Calculated properties

Crystal	Symmetry	Case	Method	Remark	Average volume per atom [Å^3/atom]	experiment
Cd3V	Pm-3m	-1% uniaxial strain along [110]	AM05	not the ground state	18.4	-
Ga6Sr	Pm-3m	-	r²SCAN	-	29.2	-
CrMoF6	R-3	-	r²SCAN	-	12.5	-
PtRuP	F-43m	-	r²SCAN	-	14.4	-
NiNO2F6	Cmmm	-	r2SCAN+D3(BJ)	-	11.3	-
Pt3V2	Immm	-	GGA-PBEsol	-	14.1	-
Bi4Sc5Te	I4/mmm	-	BEEF-vdW	-	27.5	-
C4H6N6O3	C2/c	-1.2% biaxial strain in the (001) plane	r2SCAN+D3(BJ)	-	9.3	unstrained C4H6N6O3 (C2/c): volume = 9.76 Å³/atom (100 K, diffraction)
Hg5Se4Te	R3m	-	Stillinger-Weber (force field)	-	29.2	-
Ag4Nb	I4/m	-	r²SCAN	-	17.3	-
InKCl3	R3	-	LDA	-	28.8	-
CuPt4Ni3	P4/mmm	at 2.5 GPa	r²SCAN	doubtful	13.1	-
NiNb	P4/mmm	-	MACE-MPA-0 (machine-learned potential)	-	14.4	-
SnInCuTeSe3	P1	+1.2% uniaxial strain along [010]	r²SCAN	-	28.5	-
SnAg3	P6_3/mmc	-	GGA-PBEsol	-	18.2	SnAg3 (Pmmn): volume = 18.49 Å³/atom (diffraction)
AlGaCuPt	F-43m	-	mBEEF	-	13.5	-